Mg₅TeSe₃S (space group No. 8) by HSE06+D3 -> calculated E_gap 1.80 eV
double perovskite SnMgLa₂O₆ by HSE06 hybrid DFT -> calculated E_gap 5.87 eV
chalcopyrite GaCuTe₂ by HSE06 with spin-orbit coupling -> calculated E_gap 1.07 eV; vs observed: band gap 1.2 eV
Cd₃TeO₆ (space group No. 148) by HSE06 hybrid DFT -> calculated E_gap 2.44 eV
GaAgSi₃H₂Br₂Cl (space group No. 2) by HSE06 hybrid DFT -> calculated E_gap 2.82 eV
Ti₂Pb₂Cs₂O₇ (space group No. 164) by r2SCAN meta-GGA -> calculated E_gap 3.85 eV
InBrF₂ (space group No. 141) by G0W0 with spin-orbit coupling -> calculated E_gap 5.88 eV
Zn₂CaSrO₄ (space group No. 11) by r2SCAN meta-GGA -> calculated E_gap 2.81 eV
Li5GaAs2S (space group I-4m2) by HSE06 hybrid DFT -> calculated E_gap 1.78 eV
Ir₅Si₄ (space group No. 2) by r2SCAN meta-GGA -> calculated E_gap 0.00 eV
Sn₃Mg₅Si₂P₁₀ (space group No. 82) by r2SCAN+rVV10 -> calculated E_gap 1.88 eV
Ga₆SbIO₁₄F₂ (space group No. 44) by G0W0 with spin-orbit coupling -> calculated E_gap 2.63 eV